First-principles data

PET-OMAD-S (machine-learned potential) gives InSbSe₃ (Cm) (external pressure of 0.5 GPa) a volume of 32 Å3/atom.
SCAN gives ZrNiSi2 (Pmn21) (-1% biaxial strain in the (010) plane) an average DOS within approximately ±0.2 eV of the Fermi level of 0.264 states/eV per atom.
hybrid DFT (HSE06) predicts that SiBr4 (P21/c) (+0.75% uniaxial strain along [001]) has a computed smallest valence-to-conduction band gap at the same k-point of 5.391 eV.
When CuInS2 (I-42d) is measured, the highest zone-centre phonon is 328 cm⁻¹ (infrared spectroscopy). DFT (PBE) gives copper indium sulfide (P6₃/mmc) (remark: without LO-TO splitting) a maximum zone-center phonon frequency (no LO-TO splitting) of 425 1/cm.
DFT (PBEsol) gives HfS₈Zr₃ (I4̄2m) a direction-averaged hole mass m_h (harmonic mean) of 0.401 m0.
In experiments on Si0.5Ge0.5 (alloy, amorphous), the optical gap is 1.45 eV (film, hydrogenated a-Si,Ge:H, about 50 at.% Ge, glow discharge, Tauc plot). HSE06@PBE gives wurtzite GeSi (P6₃mc) a computed energy gap of 1.0 eV.
DFT (PBEsol) gives PbS₂Zn (Cm) (under biaxial strain of -1.5% in the (010) plane) a volume of 23 Å3/atom.
MACE-MPA-0 (machine-learned potential) gives Sb2Ga3As5 (Cm) (remark: doubtful: the cells may differ in a second way, such as a distortion that only some of them made, so their differences needn't come from the stated change) a volume of 27 Å3/atom.
GFN1-xTB (tight binding) gives Ge₉Sn (R3m) a θ_D from elastic constants of 273.5 K.
DFT (PBEsol) predicts that WMo3SeTe7 (P3m1) has a computed energy gap of 0.5 eV.
PBEsol0 predicts that AlGa₃P₅Tl (R3m) has a computed energy gap of 2.0 eV.
DFT (PBE) predicts that MgSe₂Zn (P3m1) has a m_e* of 0.13 m0.